When tetragonal CdMn4O5 (space group I-4) is calculated with r2SCAN+U, the density is 4.95 g/cm³.
When Mo2ReB3 (space group Cmcm) is calculated with PBE, the formation energy is -0.37 eV/atom.
We ran PBE on tetragonal Rb2MnF5 (space group P4/mmm) and found that its largest atomic moment is 3.15 μB, its magnetisation is 0.00 T and its lead of parallel spins over the best other order is -75 meV per magnetic atom. As measured, it has an ordered moment of 3.3 μB (for Mn, neutron powder diffraction).
We ran r2SCAN+rVV10 on CsCuMg2Se3 (space group P42/mmc) and found that its density is 4.32 g/cm³, its energy above competing phases is 105 meV/atom and its cohesive energy is 3.51 eV/atom.
When KAgS (space group P4/nmm) is calculated with r2SCAN+rVV10, the formation energy is -0.77 eV/atom.
When cubic Fe2ZrSb (space group Fm-3m) is calculated with r2SCAN, the volume is 15.5 Å³/atom.
When trigonal BaPb2F6 (space group P3) is calculated with PBE0, the computed least direct gap is 6.08 eV, the computed band gap with spin-orbit coupling is 5.54 eV, the density is 7.34 g/cm³ and the energy above competing phases is 42 meV/atom.
When tetragonal Co5Mn3Te8 (space group P-4m2) is calculated with r2SCAN, the volume is 28.1 Å³/atom.